First-principles data

We ran HSEsol on In3Ga2AlSb6 (space group C222) and found that its computed electronic band gap is 0.49 eV. When rhombohedral YAlSe3 (space group R32) is calculated with MACE-MPA-0+D3(BJ) (machine-learned potential), the formation energy from the elements is -1.28 eV/atom. When IrCo2Ga3 (space group P4/mmm) (at 6 GPa) is calculated with PET-OMat-S (machine-learned potential), the volume per atom is 12.4 A^3/atom. We ran MACE-MPA-0 (machine-learned potential) on tetragonal ordered Hf0.25Zr0.5Ti0.25S2 (space group I-42m) and found that its volume per atom is 20.6 A^3/atom. When orthorhombic ordered In0.25Ga0.75Sb (space group Amm2) (under 4 GPa) is calculated with PBE+D3, the volume per atom is 29.1 A^3/atom. When cubic TiSi (space group Pm-3m) (under 1.5 GPa) is calculated with DFT (PBE) (remark: without LO-TO splitting), the maximum zone-center phonon frequency (no LO-TO splitting) is 269 cm⁻¹. We ran DFT (PBEsol) on ThSbTe (space group P4/nmm) (+1.5% biaxial strain in the (001) plane) and found that its mean density of states in a window of roughly ±0.2 eV centred on E_F is 0.468 states/eV per atom, its energy difference ΔE with respect to the unstrained lattice is 5.843 meV/atom and its average in-plane stress (tensile positive) is 2.052 GPa. When rhombohedral PbGeAs2 (space group R3m) is calculated with rev-vdW-DF2, the volume per atom is 30.6 A^3/atom. We ran LAK on tetragonal RuCoAl (space group I4mm) and found that its net spin moment is 0.92 Bohr magnetons per atom. We ran DFT (PBE) on gamma-Sn3N4 and found that its cell parameter a is 9.142 Å, its density is 7.167 g cm⁻³, its mean nearest-neighbour distance is 2.147 Å and its min. NN distance for Sn is 2.123 Å. When it is measured, a = 9.037 Å (powder, neutron diffraction) and the density is 7.42 g/cm³ (γ, spinel). We ran DFT (PBEsol) on cubic Au2Ge (space group Fd-3m) and found that its volume per atom is 19.3 A^3/atom. When trigonal ordered Zn0.5Cd0.5Te (space group P3m1) (uniaxial strain ε = -0.75% along [11-20]) is calculated with DFT (PBE), the directionally averaged hole effective mass (harmonic mean) is 0.218 m0, the energy difference ΔE with respect to the unstrained lattice is 0.304 meV/atom and the σ_uniaxial (tensile > 0) is -0.333 GPa. When orthorhombic ordered Zr0.5Ti0.5Si (space group Pmmm) (under 8 GPa) is calculated with DFT (PBEsol), the cell parameter a is 3.718 Å, the b-axis length is 3.822 Å, the c lattice constant is 4.214 Å, the density is 5.415 g cm⁻³, the mean nearest-neighbour distance is 2.666 Å and the shortest Zr–neighbor distance in the first coordination shell is 2.666 Å. When a two-dimensional (2D) nanosheet of Nb2MoS5Se is calculated with WC (remark: doubtful), the EA is 5.90 eV. When tetragonal Mg2PbSbBr3 (space group P4/mmm) (under 0.5 GPa) is calculated with DFT-LDA, the volume per atom is 28.0 A^3/atom. When trigonal Hg3SSeTe (space group P3m1) is calculated with Stillinger-Weber (force field), the single-crystal elastic constant C44 is 16.40 GPa, the Poisson's ratio ν_H in the Hill approximation is 0.351, the polycrystalline longitudinal elastic wave velocity v_l is 3.005 km s⁻¹, the polycrystalline shear wave velocity is 1.440 km s⁻¹ and the elastic-constant Debye temperature T_D is 157.4 K.